1. MoWTa (Fmm2, no. 42): LDA DOS near E_F (about ±0.2 eV) 0.463 states/eV per atom, average v_F 8.142 10⁵ m/s
2. TaSe2 (P6_3/mmc, no. 194), 2D form, 4 layers thick: PBE+D3(BJ) vacuum work function 5.41 eV [measured: TaSe2 (P63/mmc): work function = 5.5 eV (film, 4 layers, in-situ ultraviolet photoemission)]
3. InF3 (R-3c, no. 167), (11-20)-oriented surface, 13.5 Å thick layer: PBEsol E_vac − E_CBM 6.73 eV
4. ordered Hf0.2Ti0.8N (C2/m, no. 12), neutral Ti-site vacancy (V(Ti)) (site 2 of 2), 30 atoms/cell: LDA DOS near E_F (about ±0.4 eV) 0.329 states/eV per atom
5. alpha-MoB2 (P6/mmm, no. 191), (11-20)-oriented surface, 7.5 Å thick layer: vdW-DF-cx (remark: doubtful: it includes the strain energy of another functional's geometry) surface energy σ 2.80 J/m2
6. Al3PAs2 (Imm2, no. 44), (010)-oriented surface, 6.0 Å thick layer: HSE06@PBE computed smallest direct gap 1.214 eV
7. IrWO6 (P4/mmm, no. 123), neutral W antisite on the Ir site (W(Ir)), 32 atoms/cell: PBEsol DOS near E_F (about ±0.4 eV) 0.373 states/eV per atom
8. ordered MgS0.5Te0.5 (P3m1, no. 156), (11-20)-oriented surface, 4.3 Å thick layer: PBEsol surface energy σ 0.32 J/m2
9. ordered WGe0.5Si1.5 (Imma, no. 74), (001)-oriented surface, 12.0 Å thick layer: PBE ⟨d_NN⟩ 2.582 Å, film thickness (nucleus to nucleus) 11.22 Å, smallest interatomic separation 2.466 Å
10. Cd5S3SeTe (R3m, no. 160), (11-20)-oriented surface, 8.5 Å thick layer: HSE06 computed electronic band gap 2.27 eV
11. NiFe2 (Immm, no. 71): r²SCAN DOS near E_F (about ±0.2 eV) 0.651 states/eV per atom, average v_F 3.956 10⁵ m/s, spin polarization ratio near the Fermi energy -61.17 %, max. atomic spin moment m_s 2.872 Bohr magnetons
12. GaInSe3 (R3m, no. 160): HSE06 computed electronic band gap 1.15 eV
13. Bi2O2Te (I4/mmm): PBEsol DOS near E_F (about ±0.4 eV) 0.057 states/eV per atom
14. SnC (P3m1, no. 156), (11-20)-oriented surface, 5.4 Å thick layer: PBE DOS near E_F (about ±0.2 eV) 0.449 states/eV per atom
15. AlGa2InO6 (R3, no. 146), neutral In-site vacancy (V(In)), 40 atoms/cell: PBEsol (remark: doubtful) net spin magnetic moment per cell 2.999 Bohr magnetons, max. atomic spin moment m_s 0.390 Bohr magnetons
16. cristobalite-type AlPO4 (I-4, no. 82), (100)-oriented surface, 10.2 Å thick layer: PBE+D3(BJ) E_vac − E_CBM 4.58 eV